{"formula": "ZrTiO4 (zirconium titanate)", "sg": "Cmmm, no. 65", "xc": "DFT-HSE06", "theoretical smallest direct gap [eV]": 3.919, "observed": "ZrTiO4 (alloy, Pbcn): band gap = 3.65 eV (diffuse reflectance at room temperature)"}
{"formula": "Bi2NClI2", "sg": "P-4m2", "xc": "PW91", "density of states within about 0.2 eV of the Fermi level [states/eV per atom]": 0.297}
{"formula": "SiMoN2", "sg": "P4/mmm, no. 123", "xc": "PET-OMAD-S (machine-learned potential)", "formation energy [eV/atom]": -0.02}
{"formula": "NbMoO4", "case": "sheet, +3.6% biaxial strain in its plane", "xc": "DFT-PBE", "remark": "doubtful", "density of states within about 0.2 eV of the Fermi level [states/eV per atom]": 0.305}
{"formula": "KBiHf2O6", "sg": "Pmm2", "case": "+3% uniaxial strain along [100], other dimensions held", "xc": "DFT-PBEsol", "mean distance to the nearest neighbour [Å]": 2.152, "shortest distance from O to its first shell of neighbours [Å]": 1.993, "longest distance from O to its first shell of neighbours [Å]": 2.762}
{"formula": "GaB3N3Sb", "sg": "Pmm2, no. 25", "case": "at 2 GPa", "xc": "DFT (LDA)", "density of states within about 0.2 eV of the Fermi level [states/eV per atom]": 0.112}
{"formula": "Mg2ZnO3", "sg": "P-3m1, no. 164", "case": "uniaxial [0001] strain of -2%", "xc": "DFT-PBEsol", "volume [Å³/atom]": 9.4}
{"formula": "NaInO2", "sg": "R-3m", "case": "+2.4% biaxial strain in the (0001) plane", "xc": "DFT-PBE", "lattice constant a [Å]": 3.365, "lattice constant c [Å]": 16.39, "density [g/cm³]": 5.266, "mean distance to the nearest neighbour [Å]": 2.320, "shortest distance from O to its first shell of neighbours [Å]": 2.260, "longest distance from O to its first shell of neighbours [Å]": 2.501, "observed": "unstrained NaInO2 (rhombohedral delafossite, R-3m): a = 3.235 Å (hexagonal setting)"}
{"formula": "rock-salt indium nitride", "xc": "rev-vdW-DF2", "remark": "doubtful", "density of states within about 0.2 eV of the Fermi level [states/eV per atom]": 0.025}
{"formula": "2H-gold", "xc": "EAM (force field)", "shear modulus (Hill average) [GPa]": 24.67, "Young's modulus (Hill average) [GPa]": 70.52, "energy relative to the fcc structure [meV/atom]": 1.05, "observed": "Au (Fm-3m): shear modulus = 27.6 GPa, Young's modulus = 79 GPa"}
{"formula": "Cu2PbSnTe4", "sg": "I-4, no. 82", "xc": "SevenNet-0 (machine-learned potential)", "volume [Å³/atom]": 33.5}
{"formula": "In2Ge2O7 (indium germanate)", "sg": "Fd-3m, no. 227", "xc": "DFT-PBE", "mean electron effective mass [m_e]": 0.17}
{"formula": "rock-salt yttrium monoselenide", "sg": "Fm-3m, no. 225", "xc": "DFT (LDA)", "density of states within about 0.2 eV of the Fermi level [states/eV per atom]": 0.450, "mean Fermi velocity [10⁵ m/s]": 9.276}
{"formula": "TaMo", "sg": "I41/amd, no. 141", "xc": "DFT-r2SCAN", "volume [Å³/atom]": 16.7}
{"formula": "CsKTeCl6", "sg": "F-43m, no. 216", "case": "(111) in-plane biaxial strain of +3%", "xc": "DFT-PBE", "remark": "doubtful", "mean electron effective mass [m_e]": 0.72}
{"formula": "Ge2HfSiN4O2", "sg": "P1", "case": "+2% uniaxial strain along [010], other dimensions held", "xc": "HSE06@PBE", "theoretical band gap [eV]": 4.00}